RbBeCmF₆ (space group P2₁/m) by r²SCAN => volume 15 Å³/atom
ordered K₀.₂Na₀.₈F (space group C2/m) by r²SCAN => volume 13 Å³/atom
GaRu₄Mn₃ (space group Pmmm) by r²SCAN => volume 13 Å³/atom
Zn₃IrCa₂ (space group P6₃/mmc) by r²SCAN => volume 19 Å³/atom
ZrNiPdZn (space group F-43m) by r²SCAN => volume 15 Å³/atom
ordered Cs₀.₅Rb₀.₅Au₂P (space group I4̄m2) by r²SCAN+rVV10 => volume 32 Å³/atom
Cs3BiU2S9 (space group P-3m1) by r²SCAN+rVV10 => volume 29 Å³/atom
CoPO4 (space group Pca21) by r²SCAN+U => volume 15 Å³/atom
PbRhCsH₆ (space group P3m1) by r²SCAN => volume 16 Å³/atom
Al₇Pd₂Y₂La (space group R3̄m) by r²SCAN => volume 19 Å³/atom
Mn₂MgPbF₈ (space group Cmmm) by r²SCAN+U => volume 14 Å³/atom
Cu₉O₁₄Se₄Cl₆ (space group P1) by r²SCAN+U => volume 16 Å³/atom; vs expt.: Cu9O14Se4Cl6 (C2/m): volume 16.08 Å³/atom (diffraction)